Computed values

Task: estimate the PET-OMat-S (machine-learned potential) result for GaAlAsBi (space group R3m, #160).
Answer: enthalpy of formation -0.08 eV/atom

Q: What does rev-vdW-DF2 give for WTaTe4 (space group P-6m2)?
A: The average DOS within approximately ±0.4 eV of the Fermi level is 0.451 states/eV per atom.

Task: estimate the vdW-DF-cx result for C40 TaSi2 (space group P6422) (remark: doubtful: it includes the strain energy of another functional's geometry).
Answer: enthalpy of formation -0.52 eV/atom
In experiments on it, the formation enthalpy is -119.3 kJ/mol (298 K).

Task: estimate the PBE+D3(BJ) result for a sheet of rhombohedral Sb2Te3 (space group R-3m) (2 layers).
Answer: VBM depth below vacuum 4.64 eV

Q: What does PBEsol give for a neutral vacancy on the tin sublattice (V_{Sn}) in SnGe4Si (space group C2, #5) (24-atom cell)?
A: The calculated energy gap between occupied and unoccupied states is 0.000 eV.

Task: estimate the HSE06@PBE result for the (11-20) surface of NaBiSSe (space group R3m) (4.1 Å film).
Answer: calculated minimum direct energy gap 3.060 eV

Q: What does LDA give for the (10-10) surface of Hf3Sb2S3 (space group P-62m) (12.5 Å film)?
A: The work function φ is 4.61 eV.

Q: What does PBE give for GeSiC (11-20) (space group P3m1, #156) (5.0 Å film)?
A: The work function φ is 4.64 eV.

Q: What does HSE06 give for ZnHgTe2 (11-20) (space group R3m, #160) (6.7 Å film)?
A: The calculated Eg is 1.83 eV.

Q: What does HSE06@PBE give for cubic SnBaO3 (space group Pm-3m, #221)?
A: The calculated widest band gap in the vicinity of the Fermi level is 2.511 eV and the calculated energy gap between occupied and unoccupied states is 2.511 eV.
Experiment gives it a band gap of 3.1 eV (perovskite).

Q: What does LDA give for thortveitite-type In2Ge2O7 (space group C2/m, #12)?
A: The ρ_calc is 5.795 g/cm3, the average nearest-neighbor distance ⟨dNN⟩ is 1.811 Å, the length of lattice vector a is 6.589 Å, the b is 8.783 Å, the cell length c is 4.926 Å and the β (conventional cell) is 101.8 deg.
When In2Ge2O7 (C2/m) is measured, a = 6.647, b = 8.773, c = 4.918 Å (300 K, X-ray diffraction, on the paper's own axes).

Task: estimate the PBEsol result for Th3YP7Cl (space group P1, #1) (close pair).
Answer: pair association energy (negative favors association) 0.834 eV

Q: What does PBEsol give for PbFCl-type BaHCl (100) (10.9 Å film)?
A: The calculated Eg is 3.30 eV.

Q: What does HSE06 give for Hf2LaKO6 (100) (space group I-42m, #121) (11.4 Å film)?
A: The VBM depth below vacuum is 6.86 eV.

Task: estimate the PBE result for substitutional tantalum on the niobium site (Ta_{Nb}) in WC-type NbN (5.56% Ta).
Answer: average DOS within approximately ±0.4 eV of the Fermi level 0.123 states/eV per atom

Task: estimate the PBE result for PtIrSi2 (space group P21/m, #11) (remark: doubtful: it includes the strain energy of another functional's geometry).
Answer: enthalpy of formation -0.72 eV/atom

Task: estimate the PBE+D4 result for the (001) surface of CsAgCl2 (space group Cmcm) (8.7 Å film).
Answer: VBM depth below vacuum 5.46 eV

Q: What does PBE give for PtIr (010) (space group Pmmn, #59) (7.7 Å film)?
A: The average DOS within approximately ±0.2 eV of the Fermi level is 1.370 states/eV per atom.

Q: What does PBE+D3(BJ) give for a two-dimensional (2D) nanosheet of 4Ha-NbSe2 (1 layer)?
A: The work function φ is 5.49 eV.
When NbSe2 (P63/mmc) is measured, the work function is 5.9 eV.

Q: What does PET-OMat-S (machine-learned potential) give for Fe substituting for Co in HfCo2 (space group Fd-3m) (1 in 16)?
A: The substitutional energy is 0.07 eV.

Q: What does PBE0+D3(BJ)-ATM give for substitutional phosphorus on the nitrogen site (P_{N}) (3-fold site) in InAl2N3 (space group Cmc21, #36) (1 in 18)?
A: The calculated widest band gap in the vicinity of the Fermi level is 3.209 eV and the calculated energy gap between occupied and unoccupied states is 3.209 eV.

Q: What does rVV10 give for HfZrN2 (space group P4/mmm)?
A: The calculated Eg is 0.00 eV.

Task: estimate the PBE result for TiNbCN (space group P4/mmm).
Answer: average DOS within approximately ±0.2 eV of the Fermi level 0.374 states/eV per atom and average electron speed at the Fermi level 7.303 10⁵ m/s

Q: What does PBEsol give for AlGa2In2P5 (space group R3m, #160)?
A: The directionally averaged hole effective mass (harmonic mean) is 0.214 m_0.

Q: What does PBEsol give for a neutral B interstitial in CoNi3Al4 (space group Im-3m) (32-atom cell)?
A: The maximum host-atom displacement Δr_max is 0.365 Å.

Task: estimate the r2SCAN+D4 result for substitutional phosphorus on the oxygen site (P_{O}) in CsIO3 (space group R3m, #160) (1 in 27).
Answer: total spin moment per cell 1 μB and maximum atom-resolved spin moment 0.408 μB

Task: estimate the PBE result for AgAl3 (space group Pm-3m, #221).
Answer: ρ_calc 4.624 g/cm3, average nearest-neighbor distance ⟨dNN⟩ 2.883 Å, length of lattice vector a 4.078 Å, Ag–neighbour distance averaged over the 12 closest atoms 2.883 Å and Al–neighbour distance averaged over the 12 closest atoms 2.883 Å

Task: estimate the LDA result for Al2Ga2Sb3As (space group Cm, #8) (remark: doubtful: it includes the strain energy of another functional's geometry).
Answer: alloy formation enthalpy from the Cm parent compounds GaAlSb2 and GaAlAs2 18.34 meV per atom

Q: What does PBEsol give for delafossite InCuO2 (10-10) (5.8 Å film) (remark: doubtful: it includes the strain energy of another functional's geometry)?
A: The surface energy σ is 1.31 J m⁻².

Task: estimate the PBEsol result for SnSi5 (space group P3m1, #156).
Answer: length of lattice vector a 3.971 Å and cell length c 9.745 Å

Task: estimate the r2SCAN+D3(BJ) result for substitutional niobium on the titanium site (Nb_{Ti}) in MoTiS3Se (space group P3m1, #156) (1 in 4) (remark: doubtful).
Answer: average DOS within approximately ±0.4 eV of the Fermi level 0.263 states/eV per atom

Task: estimate the PBE result for the (11-20) surface of MoSiC2 (space group P3m1) (4.7 Å film).
Answer: average nearest-neighbor distance ⟨dNN⟩ 1.870 Å, vertical distance between the film's topmost and bottommost nuclei 3.294 Å and shortest nearest-neighbor distance 1.818 Å